Simulation summary

r2SCAN run on Hf3Zr3FeSe2 (P31m), superlattice, 2/2 stacking finished: density of states within about 0.4 eV of the Fermi level = 0.628 states/eV per atom
BLYP+SOC run on KRuO3 (Pm-3m) finished: density of states within about 0.4 eV of the Fermi level = 0.753 states/eV per atom
BLYP run on LaCuAuGe2 (I-4m2) finished: density of states within about 0.4 eV of the Fermi level = 0.275 states/eV per atom
PBEsol run on CoRhPt4 (Cmmm), superlattice, 1/1 stacking finished: density of states within about 0.4 eV of the Fermi level = 1.253 states/eV per atom, spin polarisation near the Fermi level = -22.71 %, largest spin moment on one atom = 1.998 μB
PBEsol run on Ir3Ge2 (P-3m1) finished: density of states within about 0.4 eV of the Fermi level = 0.256 states/eV per atom
rev-vdW-DF2 run on Fe2CuCo2NiCd2 (P-4m2) finished: density of states within about 0.4 eV of the Fermi level = 0.744 states/eV per atom, spin polarisation near the Fermi level = -51.18 %, largest spin moment on one atom = 2.690 μB
PBEsol run on Ti2Fe4AlGa (Pmma), superlattice, 2/2 stacking finished: density of states within about 0.4 eV of the Fermi level = 1.107 states/eV per atom, largest spin moment on one atom = 0.418 μB
PBEsol run on Co8NiPd (Pmmn), superlattice, 2/2 stacking finished: density of states within about 0.4 eV of the Fermi level = 1.101 states/eV per atom, spin polarisation near the Fermi level = -64.95 %, largest spin moment on one atom = 1.738 μB
r2SCAN run on Ni2Pd2Si (Cmm2), superlattice, 2/2 stacking finished: density of states within about 0.4 eV of the Fermi level = 0.745 states/eV per atom
r2SCAN run on HfZrIr3Ni3 (Pmm2), superlattice, 1/1 stacking finished: density of states within about 0.4 eV of the Fermi level = 0.745 states/eV per atom
r2SCAN+SOC run on Ca4Pt4ZnCd (Pmmm), superlattice, 1/1 stacking finished: density of states within about 0.4 eV of the Fermi level = 0.369 states/eV per atom
r2SCAN-L run on sodium iron trifluoride (NaFeF3) (Cmcm) finished: density of states within about 0.4 eV of the Fermi level = 0.388 states/eV per atom, spin polarisation near the Fermi level = -100 %, largest spin moment on one atom = 3.663 μB; vs experiment: NaFeF3 (Pnma): ordered moment = 4.242 μB (for Fe, powder neutron diffraction)
HISS run on Y2GaSn2 (Immm) finished: density of states within about 0.4 eV of the Fermi level = 0.394 states/eV per atom
PBEsol run on LiPd4In (F-43m) finished: density of states within about 0.4 eV of the Fermi level = 0.609 states/eV per atom
r2SCAN run on Fe2Ga (P-3m1) finished: density of states within about 0.4 eV of the Fermi level = 0.338 states/eV per atom, spin polarisation near the Fermi level = -0.67 %, largest spin moment on one atom = 2.632 μB, orbital moment of the most magnetic element = 0.045 μB
PBEsol run on BaCuAs (Cmcm) finished: density of states within about 0.4 eV of the Fermi level = 0.109 states/eV per atom